With r2SCAN, we obtain for TiCoLi2O4 [C2/m, No. 12] a magnetic moment of 0.4 μB/atom. Calculations on a film with its surfaces parallel to the (110) planes of MnSb4 (approximately 8 Å thick, with P on the outermost Sb sites) with PBE yield a magnetic moment of 0.7 μB/atom. Calculations on Al4Eu [I4/mmm, No. 139] with r2SCAN yield a magnetic moment of 1.4 μB/atom. As measured, it has a saturation moment per atom of 1.4 μB (tetragonal BaAl4-type, single crystal, 1.8 K, magnetisation isotherms up to 7 T). With PBEsol, we obtain for a (110) slab of L10 NiCo (slab thickness = 6.9 Å) a magnetic moment of 1.2 μB/atom. Calculations on a (111) slab of bcc Fe (slab thickness = 8.9 Å) with WC yield a magnetic moment of 2.2 μB/atom. With PBEsol, we obtain for a (111) film of Co (about 8 Å thick) a magnetic moment of 1.6 μB/atom. With PBEsol, we obtain for the (010) surface of VTiSi2 [Cmmm] (6.3 Å film) a magnetic moment of 0.1 μB/atom. Calculations on a free-standing 2D crystal of FeCuI4 [P2/m, No. 10] (2-layer-thick film) with LDA yield a magnetic moment of 0.8 μB/atom. Calculations on a (110) slab of Ni2PdCo2 [I4mm, No. 107] (slab thickness = 3.5 Å) with r2SCAN yield a magnetic moment of 1.2 μB/atom. Calculations on a (110) slab of AlCuCo [F-43m, No. 216] (slab thickness = 7.9 Å) with PBEsol (remark: doubtful: the cells may differ in a second way, such as a distortion that only some of them made, so their differences needn't come from the stated change) yield a magnetic moment of 0.2 μB/atom. With PBEsol, we obtain for AlMn2ScC [P4/mmm, No. 123] a magnetic moment of 0.5 μB/atom. With r2SCAN, we obtain for face-centered cubic Ni a magnetic moment of 0.8 μB/atom. In the lab, it shows a saturation moment per atom of 0.61 μB (fcc, 0 K). Calculations on a free-standing 2D crystal of Cr2Se2Te [R3m, No. 160] (3-layer-thick film) with rev-vdW-DF2 yield a magnetic moment of 1.2 μB/atom. Calculations on NiPd [Pmmn, No. 59] with PBE yield a magnetic moment of 0.5 μB/atom. Calculations on a (110) slab of CoTi [Pm-3m, No. 221] (slab thickness = 16.6 Å) with LDA yield a magnetic moment of 0.0 μB/atom. Calculations on the (001) surface of FeRu [Fd-3m] (3.7 Å film) with r2SCAN+rVV10 (remark: not the ground state) yield a magnetic moment of 1.7 μB/atom. With PBEsol, we obtain for a (110) slab of Heusler InMnNi2 (slab thickness = 8.6 Å) a magnetic moment of 1.1 μB/atom. Calculations on a (100) slab of rutile CrO2 [P42/mnm, No. 136] (slab thickness = 4.4 Å) with PBEsol yield a magnetic moment of 0.7 μB/atom. Calculations on a (11-20) slab of Ni3Ir [R-3m, No. 166] (slab thickness = 5.2 Å) with optB88-vdW yield a magnetic moment of 0.5 μB/atom. With PBEsol, we obtain for Co3VN [P4/mmm, No. 123] (remark: doubtful) a magnetic moment of 0.6 μB/atom. Calculations on CuFeOSe [P3m1] with PBE (remark: not the ground state) yield a magnetic moment of 1.1 μB/atom. With MS2, we obtain for Cu2NiCoMn4Sb4 [I-42m, No. 121] a magnetic moment of 1.4 μB/atom. Calculations on WRe3S4Se4 [P-6m2, No. 187] with optB88-vdW yield a magnetic moment of 0.0 μB/atom. With PBE+D3(BJ), we obtain for VAlSe4 [P2/m, No. 10] a magnetic moment of 0.1 μB/atom.